With r2SCAN, we obtain for NaInTe2 [I-42d] a formation energy of -0.8 eV per atom.
With r2SCAN, we obtain for the Pd4CaSi2(100) surface [P4_2/mnm] a work function of 3.1 eV.
Calculations on Ir8TiNi7La16O48 [P-1] with r2SCAN+U yield a volume of 12 Å³ per atom.
With an optimally tuned hybrid (PBE-based), we obtain for chalcopyrite LiGaTe2 [I-42d] a tuned share of exact exchange at short range of 35.0 % and a spread of the Wannier function that it's tuned on of 2.89 Å².
Calculations on the RhAgTe4(111) surface [P2/m] with r2SCAN+rVV10 yield a work function of 5.0 eV.
With r2SCAN+rVV10, we obtain for CdCaO2 [R-3m] a density of 5.81 g/cm³, an energy above competing phases of 0 meV/atom and a cohesive energy of 4.62 eV/atom.
With G₀W₀@r2SCAN (with r2SCAN's spin-orbit coupling added), we obtain for Cs2SiF6 (cesium hexafluorosilicate) [Fm-3m] a theoretical least direct gap by G0W0 with spin-orbit coupling of 12.16 eV and a theoretical excess of the least direct gap over the band gap by G0W0 with spin-orbit coupling of 0.00 eV.
Calculations on Zr3O [P6_322] (non-spin-polarized) with r2SCAN yield a density of 6.69 g/cm³, a cohesive energy of 6.49 eV/atom and a states at Fermi level of 0.686 per eV per atom.
With RPBE, we obtain for the Ni4TmGe(001) surface [Cmmm] (slab: large) an adsorption energy of O by RPBE of -0.93 eV.
With the study of adsorption in HSE06 (starting from r2SCAN's structures), we obtain for the (001) surface of LiCuO [I4/mmm] an adsorption energy of CO by HSE06 of -0.14 eV.
With r2SCAN+rVV10, we obtain for the rock-salt calcium selenide(100) surface [Fm-3m] a surface energy of 0.6 J/m².
Calculations on the (102) surface of Ag2CuGeSe4 [I-42m] with r2SCAN+rVV10 yield a surface energy of 0.5 J/m².
With HSE06, we obtain for PrNbO4 (praseodymium niobate) [C2/c] a volume of 14 Å³ per atom.
Calculations on MgCu2-type Fe2Sc with r2SCAN yield a mean energy of a set of vacancies of 2.57 eV.
Calculations on Ti2SiC [P63/mmc] with PBEsol yield a magnetic moment of 0.0 μB per atom.
Calculations on tetragonal Mn2B [I4/mcm] with r2SCAN yield a volume of 9 Å³ per atom. When Mn2B (I4/mcm) is measured, the volume is 9.29 Å³/atom (diffraction).